hexagonal sodium niobium sulfide NaNbS₂ (space group P-6m2)
functional: HSEsol
cell volume per atom: 17.3 Å3/atom
experiment: NaNbS2 (P63/mmc): volume = 17.81 Å³/atom (diffraction)

cubic VMnRh₂ intermetallic (space group Fm-3m), transition: Curie
functional: PBE linear response
Curie-Weiss temperature from linear response: 443 K
width of the magnon spectrum calculated by linear response: 90 meV

cubic Sc₂MnOs intermetallic (space group Fm-3m)
functional: DFT-r2SCAN
mass per unit volume: 7.95 g cm⁻³
E_coh: 5.18 eV atom⁻¹
total DOS at the Fermi energy: 0.31 per eV per atom

cubic lithium iron aluminum silicide LiFeAlSi (space group F-43m), ISPIN = 1
functional: DFT-r2SCAN
mass per unit volume: 4.27 g cm⁻³
E_coh: 3.72 eV atom⁻¹
total DOS at the Fermi energy: 0.854 per eV per atom